{"compound": "monoclinic Cu4Ni", "space_group": "No. 12", "system": "(001) face, 16.3 Å thin film", "method": "GGA-PBE", "mean distance to the nearest neighbour [Å]": 2.503, "distance between the film's outermost nuclei [Å]": 15.02, "shortest distance between two atoms [Å]": 2.457}
{"compound": "cubic Cu3O4", "space_group": "No. 227", "method": "GGA-PBEsol", "density [g/cm³]": 6.115, "mean distance to the nearest neighbour [Å]": 1.930, "lattice constant a [Å]": 8.209, "mean distance from Cu to its 4 nearest neighbours [Å]": 1.956}
{"compound": "monoclinic Al2PSb", "space_group": "No. 8", "system": "(010) face, 4.1 Å thin film", "method": "DFT-LDA", "ionization potential [eV]": 5.51}
{"compound": "orthorhombic zirconium disilicide (ZrSi2)", "space_group": "No. 70", "system": "Ge incorporated on the Si sublattice, site fraction 1/24", "method": "GGA-PBEsol", "remark": "doubtful: it includes the strain energy of another functional's geometry", "substitution energy [eV]": 0.09}
{"compound": "HfZrN2", "space_group": "I41/amd", "system": "(101) surface, 8.1 Å film", "method": "DFT-LDA", "work function [eV]": 2.88}
{"compound": "tetragonal silver(I) iodide", "system": "sheet, 2L", "method": "PBE+D3", "ionization potential [eV]": 5.49}
{"compound": "rhombohedral Zn3Cd2S4Se", "space_group": "No. 160", "system": "(11-20) face, 7.9 Å thin film", "method": "HSE", "calculated band gap [eV]": 3.00}
{"compound": "monoclinic Ge2BiSbSe5", "space_group": "No. 8", "method": "PBE+rVV10L", "remark": "doubtful: it includes the strain energy of another functional's geometry", "formation energy [eV/atom]": -0.25}
{"compound": "trigonal selenium (Se)", "space_group": "No. 152", "system": "neutral H at an interstitial site, relative to the pure elements, supercell of 27 atoms", "method": "GGA-PBEsol", "formation energy [eV]": 0.98}
{"compound": "orthorhombic RbCsAs2O4", "space_group": "No. 26", "method": "GGA-PBEsol", "volume [Å³/atom]": 21.0}
{"compound": "tetragonal TiZrSr2O6", "space_group": "No. 87", "method": "r²SCAN", "energy of mixing from SrTiO3 and SrZrO3 in the I4/mcm structure [meV/atom]": 8.193}
{"compound": "1T-titanium diselenide", "space_group": "No. 164", "system": "sheet, 2L", "method": "PBE+D3(BJ)", "work function [eV]": 5.33}
{"compound": "trigonal Pt2SSe2Te", "space_group": "No. 156", "system": "Cl incorporated on the Te sublattice, 25% Cl-doped", "method": "r²SCAN", "density of states within about 0.4 eV of the Fermi level [states/eV per atom]": 0.257}
{"compound": "trigonal SnSi2Ge3", "space_group": "No. 156", "method": "DFT-LDA", "remark": "doubtful: it includes the strain energy of another functional's geometry", "formation energy [eV/atom]": 0.09}
{"compound": "rock-salt YBi", "space_group": "Fm-3m", "system": "(110) surface, 13.2 Å film", "method": "WC", "density of states within about 0.2 eV of the Fermi level [states/eV per atom]": 0.268}
{"compound": "trigonal AlScYN3", "space_group": "No. 156", "method": "SevenNet-0 (machine-learned potential)", "remark": "without LO-TO splitting", "highest zone-center phonon [cm-1]": 669}
{"compound": "orthorhombic AlGaInAs3", "space_group": "No. 44", "system": "neutral vacant Ga site, simulation box of 30 atoms", "method": "PBE0", "net spin moment of the cell [μB]": 3, "largest spin moment on one atom [μB]": 0.252}
{"compound": "zirconium titanate (ZrTiO4)", "system": "(100) film, about 10 Å thick, with selenium in place of the outermost oxygen", "method": "HSE", "calculated band gap [eV]": 3.47}
{"compound": "monoclinic indium monoselenide", "system": "sheet, 3L", "observed": "InSe (layered, R3m): electron affinity = 4.45 eV (few layers)", "method": "PBE0@PBE", "electron affinity [eV]": 3.48}
{"compound": "rhombohedral scandium aluminate (ScAlO3)", "space_group": "No. 161", "observed": "ScAlO3 (GdFeO3-type perovskite, Pnma): bulk modulus = 218 GPa (isothermal, from high-pressure compression)", "method": "GGA-PBEsol", "bulk modulus [GPa]": 189}
{"compound": "β-gallium(II) selenide", "system": "Cl incorporated on the Se sublattice, doped at 1 in 16, biaxially strained by +2.4% in the (0001) plane", "method": "HSE", "remark": "doubtful", "net spin moment of the cell [μB]": 0.000, "largest spin moment on one atom [μB]": 0.000}
{"compound": "Be4SeS3", "space_group": "P-43m", "method": "GGA-PBE", "density [g/cm³]": 2.874, "mean distance to the nearest neighbour [Å]": 2.139, "lattice constant a [Å]": 4.960, "mean distance from Se to its 4 nearest neighbours [Å]": 2.206, "mean distance from S to its 4 nearest neighbours [Å]": 2.129}
{"compound": "wurtzite CdS", "space_group": "P63mc", "system": "neutral S vacancy, 36-atom cell, S-rich", "method": "GGA-PBEsol", "formation energy [eV]": 2.82}
{"compound": "trigonal BAl3P2As2", "space_group": "No. 156", "system": "neutral vacant As site (next to 1 Al and 3 B), relative to the pure elements, supercell of 32 atoms", "method": "DFT-LDA", "remark": "doubtful: it includes the strain energy of another functional's geometry", "formation energy [eV]": 2.01}
{"compound": "monoclinic SnTiSe4", "space_group": "No. 12", "system": "sheet, 1 ML", "method": "DFT-LDA", "density of states within about 0.2 eV of the Fermi level [states/eV per atom]": 0.206}
{"compound": "CuGaS2", "space_group": "P4/mmm", "system": "neutral S-on-Cu antisite, 32-atom cell, from the pure elements", "method": "r²SCAN", "formation energy [eV]": 1.96}
{"compound": "PdNi4", "space_group": "C2/m", "method": "SevenNet-0 (machine-learned potential)", "remark": "without LO-TO splitting", "highest zone-center phonon [cm-1]": 265}
{"compound": "tetragonal SnAu2Sc2Ge", "space_group": "No. 115", "system": "Zr incorporated on the Sc sublattice (site 2 of 2), site fraction 1/8", "method": "r²SCAN", "remark": "doubtful", "net spin moment of the cell [μB]": 0.281, "largest spin moment on one atom [μB]": 0.023}
{"compound": "Zr3NbN4", "space_group": "Cmmm", "system": "F substituting for N (next to 1 Nb and 5 Zr), 1 in 16", "method": "GGA-PBEsol", "density of states within about 0.4 eV of the Fermi level [states/eV per atom]": 0.366}
{"compound": "FeNi3", "system": "(111) film, film thickness ~8 Å", "method": "revPBE", "remark": "doubtful", "spin polarisation near the Fermi level [%]": -63.30}
{"compound": "anti-rutile dititanium nitride", "system": "(001) face, 4.5 Å thin film", "method": "rVV10", "surface energy [J/m2]": 2.75}
{"compound": "CaFCl", "space_group": "Pmmn", "system": "Se substituting for Cl, under +1.2% of biaxial strain in the (100) plane, 25% Se", "method": "PBE+D3", "calculated widest gap near the Fermi level [eV]": 4.170, "calculated gap between filled and empty levels [eV]": 0.000}